Computed values

We ran SevenNet-l3i5 (machine-learned potential) on SrCdSbF [P4/nmm] and found that its enthalpy of formation is -1.79 eV/atom. We ran SevenNet-0 (machine-learned potential) on AgNa2I3 [P-3m1] (remark: without LO-TO splitting) and found that its highest Γ-point phonon frequency is 155 cm⁻¹. We ran PBE+D3(BJ) on GaBNP [P-6m2] (+2.4% strain along the [11-20] axis, no transverse cell relaxation) and found that its calculated band gap is 0.30 eV. When BiRuTi2O6 [R3] is calculated with SevenNet-0 (machine-learned potential), the stiffness matrix element C44 is 36.14 GPa, the Poisson's ratio (Voigt–Reuss–Hill average) is 0.385, the longitudinal sound velocity vl (polycrystalline) is 4.870 km/s, the transverse acoustic velocity vT in polycrystalline form is 2.103 km/s and the Debye temperature ΘD from the average sound velocity is 311.9 K. When NbLaBa2O6 [C2/m] (-1.5% uniaxial strain parallel to [001]) is calculated with PBE, the longest Ba–neighbour distance in the first coordination sphere is 2.822 Å and the average transverse strain is 0.536 %. When CdK2F2Br2 [P4/mmm] (at the lattice parameters of K2CdF2I2) is calculated with r²SCAN+rVV10, the me* is 0.50 m_0. Experimentally, Si3N4 (P31c) has an optical gap of 5.6 eV (powder, diffuse reflectance edge). When alpha-Si3N4 is calculated with PBE, the calculated band gap is 4.67 eV. When PdPtSe2 [P-3m1] is calculated with WC, the electronic density of states near the Fermi level (within about 0.2 eV) is 0.508 states/eV per atom and the average Fermi velocity is 4.735 10⁵ m/s.